Computed values

Q: What does rSCAN give for NbO5Ta (Cmcm)?
A: The average volume per atom is 18.8 Å^3/atom.

Q: What does DFT-PBEsol give for anatase O2Ti (I41/amd) (+2% biaxial strain in the (001) plane)?
A: The average volume per atom is 11.5 Å^3/atom.
As measured, unstrained O2Ti (I41/amd) has a volume of 11.37 Å³/atom (298 K, diffraction).

Task: estimate the DFT-r2SCAN result for InAlN2 (Cm) (+2.4% biaxial strain in the (100) plane).
Answer: average volume per atom 13.2 Å^3/atom

Q: What does r2SCAN+D3(BJ) give for HfSe2Te2W (P-6m2) (-2% uniaxial strain along [11-20])?
A: The average volume per atom is 24.7 Å^3/atom.

Task: estimate the DFT-PBEsol result for CdPbSTe (P4/mmm) (at 0.5 GPa).
Answer: average volume per atom 26.6 Å^3/atom

Q: What does PBE+U give for ordered Sr0.5Ca0.5ZrO3 (P4/mmm)?
A: The average volume per atom is 14.3 Å^3/atom.

Q: What does DFT (LDA) give for beta-HgS (F-43m)?
A: The average volume per atom is 24.7 Å^3/atom.
Experimentally, it has a volume of 25.05 Å³/atom (diffraction).

Task: estimate the DFT-PBE result for ScGaO3 (R3c) (-2% biaxial strain in the (0001) plane).
Answer: average volume per atom 10.8 Å^3/atom

Task: estimate the DFT-PBE result for CrN3NbZr (I4mm) (-1% biaxial strain in the (001) plane).
Answer: average volume per atom 10.7 Å^3/atom

Task: estimate the PET-MAD-S 1.6 (machine-learned potential) result for ordered Ge0.25Si0.75O2 (C2/m) (-1.5% biaxial strain in the (100) plane).
Answer: average volume per atom 8.0 Å^3/atom

Task: estimate the PET-OMAD-S (machine-learned potential) result for W2Si3C5 (I-4m2) (-3% biaxial strain in the (001) plane).
Answer: average volume per atom 10.9 Å^3/atom

Q: What does SevenNet-0 (machine-learned potential) give for O3-NaCoO2 (R-3m)?
A: The average volume per atom is 9.6 Å^3/atom.

Q: What does MACE-MPA-0+D3(BJ) (machine-learned potential) give for ordered GeS1.75Se0.25 (P3m1) (+3% biaxial strain in the (0001) plane)?
A: The average volume per atom is 20.9 Å^3/atom.

Q: What does DFT (LDA) give for ordered InGa0.5Al0.5Se3 (Cm)?
A: The average volume per atom is 23.5 Å^3/atom.

Task: estimate the DFT-PBE result for C8Ta7Ti (Pmmm).
Answer: average volume per atom 11.1 Å^3/atom

Q: What does PET-MAD-S 1.6 (machine-learned potential) give for Ba3SrTa2O9 (P-3m1) (+1.6% biaxial strain in the (11-20) plane)?
A: The average volume per atom is 15.8 Å^3/atom.
When unstrained Ba3SrTa2O9 (P63/mmc) is measured, the volume is 16.34 Å³/atom (diffraction).